First-principles data

| Crystal | Space group | Case | Method | Remark | Result | lab value |
|---|---|---|---|---|---|---|
| nickel | - | (111)-oriented film, thickness ~14 Å, Ru replacing the outermost Ni atoms | DFT-PBEsol | - | magnetic moment 0.30 μB/atom | - |
| ordered Ba0.5Sr0.5TiO3 | P4mm, #99 | - | PBE0 | - | calculated largest eigenvalue gap in the neighborhood of the Fermi level 4.071 eV; calculated energy gap between occupied and unoccupied states 4.071 eV | Ba0.5Sr0.5TiO3 (alloy, Pm-3m): band gap 3.46 eV (film, optical absorption edge) |
| mackinawite (iron(II) sulfide) | P4/nmm, #129 | 2D sheet, N = 3 layers | rVV10 | doubtful | density of states within about 0.2 eV of the Fermi energy 0.532 states/eV per atom | - |
| ordered Mg0.5Zn0.5O | R-3m, #166 | (10-10) surface plane, 4.4 Å thick layer | SevenNet-l3i5 (machine-learned potential) | - | γ_surf 1.65 J/m^2 | - |
| fcc gold | - | (001) surface plane, 10.2 Å thick layer | DFT (LDA) | doubtful: it includes the strain energy of another functional's geometry | γ_surf 1.38 J/m^2 | Au (Fm-3m): mean surface energy 1.4 J/m² (solid-vapor) |
| novgorodovaite (CaCH2O3Cl) | - | neutral chlorine vacancy defect (VCl), 32 atoms per supercell, pure elements as reference | DFT-PBE | doubtful: it includes the strain energy of another functional's geometry | energy of formation 3.58 eV | - |
| InGaSbBi | R3m | (11-20) surface, 9.1 Å film | DFT (LDA) | - | E_vac − E_VBM 4.40 eV | - |
| ordered Cd0.5Hg0.5S | R3m, #160 | (11-20) surface plane, 8.4 Å thick layer | PBE0@PBE | - | electron affinity 4.19 eV | - |
| Al3As2Sb | P3m1 | (11-20) surface, 10.3 Å film | r2SCAN+rVV10 | - | electron affinity 4.42 eV | - |
| ordered Mg0.25Cd0.25Zn0.5Se0.75S0.25 | Cm, #8 | - | PBE0 | - | calculated VBM–CBM gap 3.14 eV | - |
| cubic lithium sulfide | - | cadmium on the lithium site (CdLi), site fraction 1/32 | DFT (r2SCAN) | - | net μ_spin per cell 1 Bohr magnetons; maximum spin magnetic moment on a single atom 0.194 Bohr magnetons | - |
| cubic dititanium carbide | - | (001) surface plane, 8.6 Å thick layer | DFT-PBE | - | density of states within about 0.2 eV of the Fermi energy 0.623 states/eV per atom | - |